First-principles data

## SiMoN2H4 (space group No. 38)
rev-vdW-DF2 results
average volume per atom: 10.9 Å3/atom

## 1H-CaAlSi
PET-MAD-S 1.6 (machine-learned potential) results
average volume per atom: 22.3 Å3/atom

## LiAgCl2 (space group No. 160)
CHGNet 0.3.0+D3(BJ) (machine-learned potential) results
remark: doubtful: it relaxed to a cell whose proportions differ from the given one's by over 8%
average volume per atom: 22.0 Å3/atom

## zinc-blende BP
DFT (LDA) results
average volume per atom: 11.3 Å3/atom
lab value: volume = 11.77 Å³/atom (diffraction)

## alpha-KH2N
DFT (r2SCAN) results
average volume per atom: 13.1 Å3/atom
lab value: volume = 13.86 Å³/atom (diffraction)

## In4GaSb2P3 (space group No. 8)
DFT (PBEsol) results
average volume per atom: 27.6 Å3/atom

## M-YTaO4 (space group No. 15)
DFT (r2SCAN) results
average volume per atom: 12.3 Å3/atom
lab value: YTaO4 (P2/c): volume = 12.21 Å³/atom (diffraction)

## MoRu3Si4 (space group No. 187)
PET-OMat-S (machine-learned potential) results
average volume per atom: 13.8 Å3/atom

## Sr2HfZrO6 (space group No. 123)
DFT (PBE) results
average volume per atom: 14.4 Å3/atom

## Au2WS4 (space group No. 111)
PBE+D3(BJ) results
average volume per atom: 24.0 Å3/atom

## Rb4Al3GaO8 (space group No. 115)
SevenNet-0+D3(BJ) (machine-learned potential) results
average volume per atom: 16.9 Å3/atom

## monoclinic NaOH (space group No. 11)
DFT (PBEsol) results
average volume per atom: 10.4 Å3/atom
lab value: volume = 10.98 Å³/atom (diffraction)

## Ta2NbVO10 (space group Pm)
DFT (PBEsol) results
average volume per atom: 11.8 Å3/atom

## Sn2Pb2SSe2Te (space group No. 47)
LAK results
average volume per atom: 31.1 Å3/atom

## orthorhombic tridymite (SiO2) (space group C2221)
DFT (LDA) results
average volume per atom: 13.5 Å3/atom
lab value: volume = 15.08 Å³/atom (diffraction)

## SnC2Si2 (space group No. 8)
MACE-MPA-0 (machine-learned potential) results
average volume per atom: 14.5 Å3/atom